At the GLLB-SC level, HfZrBr$_4$Cl$_4$ in P2, #3 (remark: doubtful) shows a hole eff. mass (directional harmonic avg.) of 1.742 m_0.
According to PBE, CoCu$_5$Sn$_6$ in R$\bar{3}$, #148 (ε$_{biax}$ = +3% in the (0001) plane) has a relative change in the (0001) interplanar spacing of -2.106 %.
At the HSE03 level, InCu$_3$O$_2$ in R$\bar{3}$m, #166 (7.5 GPa) shows a calculated energy gap of 0.00 eV.
At the PBEsol level, ordered Mg$_{0.75}$Zn$_{0.25}$S in Pm$\bar{3}$m, #221 (ε$_{biax}$ = -1.5% in the (001) plane) shows a strain energy of 4.762 meV atom⁻¹ and an average in-plane normal stress (+ tensile, − compressive) of -2.849 GPa.
According to rev-vdW-DF2, MnSnS$_3$ in R3m, #160 has a ΔH$_f$ of -0.55 eV per atom.
According to SevenNet-l3i5 (machine-learned potential), TaVSe$_5$ in I4mm, #107 (3 GPa) has a volume of 36.2 Å^3/atom.
According to Stillinger-Weber (force field), CdHg$_5$Te$_6$ in P31m, #157 (shear strain of +1.5% between the [1$\bar{1}$00] and [0001] directions) has a τ$_{shear}$ of 0.207 GPa.
At the r2SCAN level, AgCuAl in C2/m (+1.5% biaxial strain in the (001) plane) shows a volume of 14.6 Å^3/atom.
At the SevenNet-0 (machine-learned potential) level, CaSrHf$_2$O$_6$ in P4/mmm, #123 shows a volume of 14.0 Å^3/atom.
According to PBEsol, ordered Hf$_{0.75}$Zr$_{0.25}$Mo$_2$ in R3m, #160 (ε$_{biax}$ = +1.6% in the (0001) plane) has a relative change in the (0001) interplanar spacing of -1.627 %.
Experimentally, BaCl2 (Fm-3m) has a volume of 32.95 Å³/atom (diffraction). At the LAK level, hexagonal BaCl$_2$ shows a volume of 30.2 Å^3/atom.
At the LDA level, Cr$_2$MoO$_9$ in P4/mmm, #123 shows a largest local spin magnetic moment μ$_{spin}$ of 0.110 μB.